{"compound": "ZrO2", "space_group": "Pca21", "system": "(100) surface, 10.6 Å film", "method": "LDA", "computed band gap [eV]": 3.58, "experiment": "bulk ZrO2 (phase not stated): band gap = 5.8 eV (indirect)"}
{"compound": "sinoite (Si2N2O)", "method": "HSE06", "computed band gap [eV]": 6.58}
{"compound": "Cd2ZnSTe2", "space_group": "P3m1, no. 156", "system": "(11-20)-oriented surface, 8.6 Å thick film", "method": "HSE06@PBE", "computed band gap [eV]": 2.26}
{"compound": "Al5Ga3Te4Se4", "system": "sheet", "method": "PBE", "computed band gap [eV]": 1.29}
{"compound": "HfZrO4", "space_group": "Pmmn, no. 59", "system": "(100)-oriented surface, 3.6 Å thick film", "method": "PBEsol", "computed band gap [eV]": 3.62}
{"compound": "TiO2", "space_group": "I4/mmm, no. 139", "method": "LDA", "computed band gap [eV]": 1.51, "experiment": "TiO2 (anatase, I41/amd): band gap = 3.3 eV (powder, UV-vis diffuse reflectance)"}
{"compound": "HfSTe", "system": "2D sheet", "method": "HSE06", "remark": "doubtful: the step to a band edge, which was taken from another method's bands, may not hold here", "computed band gap [eV]": 0.00}
{"compound": "SnSiC2", "space_group": "P63mc", "method": "HSE06@PBE", "computed band gap [eV]": 1.96}
{"compound": "TiCoSi", "space_group": "P-62m", "system": "(10-10) surface, 20.6 Å film", "method": "PBEsol", "computed band gap [eV]": 0.00}
{"compound": "β-Si3N4", "space_group": "P63/m, no. 176", "system": "(0001)-oriented surface, 4.4 Å thick film", "method": "LDA", "computed band gap [eV]": 1.35, "experiment": "bulk Si3N4 (amorphous): band gap = 5.0 eV (stoichiometric)"}
{"compound": "Mn2PtNi9", "space_group": "Cmmm, no. 65", "method": "LDA", "computed band gap [eV]": 0.00}
{"compound": "K4ZnP2", "space_group": "R-3m", "system": "(11-20) surface, 8.5 Å film", "method": "PBE", "computed band gap [eV]": 0.28}
{"compound": "InAlP2", "space_group": "Cm", "method": "MS2", "computed band gap [eV]": 1.71, "experiment": "Al0.5In0.5P (alloy, F-43m): smallest direct gap = 2.69 eV (film, 5 K)"}
{"compound": "Pd5Cu2", "space_group": "C2/m, no. 12", "system": "(100)-oriented surface, 16.4 Å thick film", "method": "WC", "computed band gap [eV]": 0.00}
{"compound": "Na2MgSe2", "space_group": "P-4m2, no. 115", "method": "PBE0", "computed band gap [eV]": 3.98}
{"compound": "Si2GeSn", "space_group": "Cm, no. 8", "method": "MS2", "computed band gap [eV]": 0.34}
{"compound": "AuAg3", "space_group": "R-3m, no. 166", "system": "(11-20)-oriented surface, 8.6 Å thick film", "method": "LDA", "computed band gap [eV]": 0.00}
{"compound": "MoSSe", "space_group": "Pm, no. 6", "system": "2D sheet, 2-layer stack", "method": "PBE+D3(BJ)", "computed band gap [eV]": 0.91, "experiment": "MoSSe (P3m1): optical gap = 1.78 eV (film, 1 layer, 0 K, photoluminescence of the neutral exciton)"}
{"compound": "LaScO3", "space_group": "C2/m, no. 12", "method": "LDA", "computed band gap [eV]": 3.09, "experiment": "LaScO3 (Pnma): band gap = 6.0 eV (onset of optical conductivity)"}
{"compound": "L10 PdPt", "space_group": "P4/mmm, no. 123", "system": "(110)-oriented surface, 9.7 Å thick film", "method": "PBEsol", "computed band gap [eV]": 0.00}
{"compound": "wurtzite CdS", "space_group": "P63mc, no. 186", "system": "(11-20)-oriented surface, 8.3 Å thick film", "method": "r2SCAN", "computed band gap [eV]": 2.29, "experiment": "bulk CdS (P63mc): band gap = 2.42 eV"}
{"compound": "HfZrAs2Br2", "space_group": "P2/m, no. 10", "system": "2D sheet, 2-layer stack", "method": "PBE+D3(BJ)", "computed band gap [eV]": 0.00}
{"compound": "CdHg2SeTe2", "space_group": "P3m1, no. 156", "system": "(11-20)-oriented surface, 6.9 Å thick film", "method": "r2SCAN", "computed band gap [eV]": 1.27}
{"compound": "CdI2-type MgCl2", "system": "2D sheet, 3-layer stack", "method": "PBE+D3(BJ)", "computed band gap [eV]": 5.79, "experiment": "bulk MgCl2 (R-3m): band gap = 9.2 eV"}
{"compound": "NiAuSn2", "space_group": "P-3m1", "method": "PBE", "computed band gap [eV]": 0.00}
{"compound": "VTiTaC3", "space_group": "I4mm, no. 107", "system": "(110)-oriented surface, 4.3 Å thick film", "method": "PBEsol", "computed band gap [eV]": 0.00}
{"compound": "CrTaTe4", "space_group": "Pmn21", "method": "r2SCAN+rVV10", "computed band gap [eV]": 0.00}
{"compound": "InBi", "space_group": "P63/mmc, no. 194", "system": "(11-20)-oriented surface, 8.7 Å thick film", "method": "PBE", "computed band gap [eV]": 0.00}
{"compound": "Pb6S5Se", "space_group": "C2/m, no. 12", "system": "(100)-oriented surface, 12.8 Å thick film", "method": "HSE06", "computed band gap [eV]": 1.69}
{"compound": "Cd2SeTe", "space_group": "P3m1, no. 156", "method": "LDA", "remark": "doubtful: the gap is so narrow that the bands may be crossed or inverted", "computed band gap [eV]": 0.03}
{"compound": "NiSi", "space_group": "Pmmn, no. 59", "system": "(001)-oriented surface, 4.7 Å thick film", "method": "RPBE", "computed band gap [eV]": 0.00, "experiment": "bulk NiSi (Pnma): band gap = 0 eV (metallic, no gap)"}
{"compound": "InAl2AsSb2", "space_group": "Cm, no. 8", "system": "(010)-oriented surface, 4.4 Å thick film", "method": "PBE+D4", "computed band gap [eV]": 1.46}